Formula	Symmetry	Case	Method	Calculated band gap [eV]	measured
Al2 In1 O6 Y1	Cm, No. 8	-	DFT (r2SCAN)	3.37	-
ordered Hf0.5Zr0.5B2	P6/mmm, No. 191	-3% biaxial strain in the (10-10) plane	DFT (LDA)	0.00	-
F18 Ge1 Sn2 Sr3	R32, No. 155	-	GW (G₀W₀@r2SCAN)	10.18	-
Ge1 Si2 Sn3	C222, No. 21	-	LDA+SOC	0.00	-
ordered Si1.5Ge0.5C3	Cm, No. 8	-	hybrid DFT (HSE06)	1.25	-
C1 O1 V2	P63/mmc, No. 194	-	hybrid DFT (HSE06)	0.00	-
Ag5 F2 O4 P1	Amm2, No. 38	-1.5% uniaxial strain along [100]	hybrid DFT (HSE06)	1.55	-
Al1 C2 Hf7 N2	Pmm2, No. 25	+1.5% biaxial strain in the (001) plane	hybrid DFT (HSE06)	0.00	-
K2CdSiS4	I-42m	-	LC-ωPBE	7.76	-
Ge1 Mg1 O3	R3, No. 146	-2.4% biaxial strain in the (0001) plane	DFT (r2SCAN)	3.67	unstrained Ge1 Mg1 O3 (Pbca): optical gap = 5.68 eV (polycrystal, 295 K, diffuse reflectance)
Be2 F8 K2 Sr1	R-3m, No. 166	-	hybrid DFT (HSE06)	9.49	-
C1 Se2	Cmce, No. 64	-	PBEsol+D3	2.54	-
C6H14N2O10	P-1	-	DD-RSH-CAM+SOC	7.49	-
BaLaNiSbO6	Cm	-	hybrid DFT (HSE06)	4.06	-
Al2 Nb3	P4/mbm, No. 127	at 10 GPa	DFT (PBEsol)	0.00	-
Mo1 S8 Sn2 W1	P3m1, No. 156	-1% uniaxial strain along [1-100]	HSE06+D3(BJ)	0.28	-
Br6 Cd1 Cr1 K1	P312, No. 149	-1% biaxial strain in the (0001) plane	DD-PBE0	4.12	-
Ag2 Hg1 Se3 Si1 Te1	Cm, No. 8	+1.5% biaxial strain in the (010) plane	HSE12s	0.77	-
Co1 Fe5 Pt6	Immm, No. 71	-	DFT (PBEsol)	0.00	-
C46H54Si2	P-1	-	DD-RSH-CAM	2.59	-
Ca2 Hf1 O6 Ti1	I4/m, No. 87	+2.4% uniaxial strain along [100]	DFT (r2SCAN)	3.32	-
Mo3 V5	P4/mmm, No. 123	-1.2% uniaxial strain along [001]	MS-B86bl	0.00	-
wolframite-type GaTaO4	P2/c	+3% biaxial strain in the (001) plane	hybrid DFT (HSE06)	5.13	unstrained GaTaO4 (P2/c): band gap = 4.61 eV (powder, diffuse reflectance)
Al2 O7 Si2	P21/c, No. 14	-	DD-r2SCANH	9.18	-
Co2 Cu2 Ni1	P1, No. 1	-	PBEsol+DMFT	0.00	-
Br4 Cs1 In2 Rb1	C2, No. 5	C2 order with 100% unlike pairs	HSEsol	2.76	-
Mo1 Pt2	Immm, No. 71	at 4 GPa	rev-vdW-DF2	0.00	-
Se6 Ta1 Ti1 Zr1	P3m1, No. 156	+3% biaxial strain in the (0001) plane, other dimensions held	SCAN	0.00	-
Ba1 Lu1 O8 P2	P-3m1, No. 164	+2% biaxial strain in the (0001) plane, other dimensions held	r2SCAN+D4	0.00	-
Cu1 Pd2 Ta1	P4/mmm, No. 123	on the lattice of TaAu2Cu	M06-SX	0.00	-
Al6Se5S	P3m1	at 2 GPa	r2SCAN+D4	1.33	-
Al1 Au3 Bi1 Sb1	P21/m, No. 11	-	DFT (r2SCAN)	0.00	-